DFT results

formula & space group & system & experimental value & method & remark & cell volume per atom [Å^3/atom] \\
\hline
Al$_{6}$NP$_{5}$ & P3m1, trigonal & - & - & HSE & - & 19 \\
BeZnTeSe & P1, triclinic & - & - & GGA-PBEsol & doubtful: it relaxed to a cell whose proportions differ from the given one's by over 8% & 22 \\
NaICl$_{2}$ & C2/c, monoclinic & - & - & rMS-RPBEl & - & 37 \\
Au3Sb & I4/mmm & - & - & MS-PBEl & - & 19 \\
Ba$_{2}$LaTaO$_{6}$ & C2/m, monoclinic & at 5 GPa & - & GGA-PBEsol & - & 15 \\
CdHgSeTe & Pm, monoclinic & -1.6% uniaxial strain along [001] & - & GGA-PBEsol & - & 31 \\
TaNb2Mo5 & I4/mmm & -1.5% biaxial strain in the (001) plane & - & HSE12+SOC & - & 16 \\
AlIn$_{2}$GaPSb$_{3}$ & Pm, monoclinic & - & - & GGA-PBEsol & - & 29 \\
TaTiMoS$_{6}$ & P3m1, trigonal & - & - & r2SCAN+rVV10 & - & 19 \\
Mg$_{3}$AlGaO$_{6}$ & R3m, rhombohedral & - & - & MACE-MPA-0 (machine-learned potential) & - & 11 \\
PtPdIn & C2/m, monoclinic & - & - & r²SCAN & - & 17 \\
TaPt2 & Immm & at 6 GPa & TaPt2 (Cmcm) at ambient pressure: volume 15.90 Å³/atom (diffraction) & HSE & - & 15 \\
rock salt MgS & - & - & volume 17.61 Å³/atom (diffraction) & HSE & - & 18 \\
MgLu$_{2}$N & P6$_{3}$/mmc, hexagonal & - & - & PET-OMat-S (machine-learned potential) & - & 20 \\
ZnAl2Se4 & P-42m & +1.5% uniaxial strain along [110] & unstrained ZnAl2Se4 (I-4): volume 23.58 Å³/atom (diffraction) & HISS & - & 24 \\
Ir2In3 & P-3m1 & - & - & r²SCAN & - & 19 \\
AuAg$_{2}$Zn & C2/m, monoclinic & - & - & PET-OMat-S (machine-learned potential) & - & 17 \\
Ca$_{6}$SeTe$_{2}$S$_{3}$ & C2, monoclinic & - & - & HSE & - & 27 \\
TiTaVC$_{2}$ & C2, monoclinic & - & - & PET-OMat-S (machine-learned potential) & - & 12 \\
PbV$_{2}$O$_{6}$ & C2/m, monoclinic & - & - & GGA-PBEsol & - & 16 \\
MgScCu4 & F-43m & +2% uniaxial strain along [111] & - & LDA & - & 14 \\
GeGaAsSe & P3m1, trigonal & - & - & r2SCAN+D3(BJ) & - & 24 \\
Ti$_{4}$NiAg & Cmmm, orthorhombic & - & - & r²SCAN & - & 16 \\
Sn2Cd4SeTe5 & P3m1 & - & - & PET-MAD-S 1.6 (machine-learned potential) & - & 29 \\
Ti2Zn & P63/mmc & - & - & r²SCAN & doubtful: a missing or small moment may come from starting with too little spin, or none & 16 \\
Ag$_{2}$Cu & I4/mcm, tetragonal & - & - & EAM (force field) & - & 16 \\
AgAlP$_{2}$Se$_{5}$S & P1, triclinic & - & - & SevenNet-0+D3(BJ) (machine-learned potential) & - & 22 \\
ScSbO$_{4}$ & P2/c, monoclinic & - & - & r²SCAN & - & 12 \\
BeZnTe$_{2}$ & P3m1, trigonal & -2.25% biaxial strain in the (0001) plane & - & PET-OMat-S (machine-learned potential) & - & 25 \\
Sc$_{2}$InAl$_{3}$N$_{6}$ & P3m1, trigonal & - & - & r²SCAN & - & 10 \\
Au4SnSb & C2/m & - & - & r²SCAN & - & 21 \\
Hf3Nb3Pd2 & Immm & - & - & r²SCAN & - & 19 \\